DFT results

Hf2WAl2Ga [C2/m], +4.5% shear strain between [001] and [010]
functional: HSE
calculated energy gap: 0.0 eV

BeZrIrAl [F-43m]
functional: HSE
calculated energy gap: 0.8 eV

ordered Mg$_{0.25}$Hg$_{0.75}$S [P-43m]
functional: HISS
calculated direct band gap: 1.783 eV
directionally averaged hole effective mass (harmonic mean): 0.354 m₀

NaHS [Pmc2$_{1}$]
functional: DFT-LDA
cell volume per atom: 20 Å³ per atom

TeO$_{2}$ [C2/c], sheared by +1.5% between the [100] and [010] axes
functional: DD-r²SCANH
calculated energy gap: 4.7 eV
measured: unstrained TeO2 (α, P41212): optical gap 3.75 eV

HfZrPt$_{12}$In$_{2}$ [I4/mmm], ε$_{biax}$ = +1.5% in the (110) plane
functional: HSE12s
electronic density of states near the Fermi level (within about 0.4 eV): 0.392 states/eV per atom
elastic strain energy: 5.163 meV per atom
mean in-plane stress (negative in compression): 3.172 GPa

CoPtAs [P4/nmm]
functional: PBEsol+DMFT
largest persistent d-electron local moment in the paramagnet: 0.088 μ_B
largest instantaneous d-electron local moment: 1.374 μ_B
quasiparticle mass enhancement 1/Z: 1.193

Pb$_{7}$SiC$_{4}$ [P3m1]
functional: HSE12
electronic density of states near the Fermi level (within about 0.4 eV): 0.239 states/eV per atom

Ti$_{5}$Al [P-62m]
functional: DFT-LDA
remark: doubtful: it includes the strain energy of another functional's geometry
enthalpy of formation: -0.1 eV/atom

Hf$_{2}$Ir$_{2}$Co$_{2}$InSn [P-4m2]
functional: PET-OMat-S (machine-learned potential)
enthalpy of formation: -0.5 eV/atom

tetragonal PtS, ε$_{biax}$ = +1.5% in the (001) plane
functional: PET-OMAD-S (machine-learned potential)
cell volume per atom: 19 Å³ per atom
measured: unstrained PtS (P42/mmc): volume 18.36 Å³/atom (diffraction)

Cu$_{2}$ZnHfS$_{4}$ [I-4]
functional: GGA-PBEsol
cell volume per atom: 19 Å³ per atom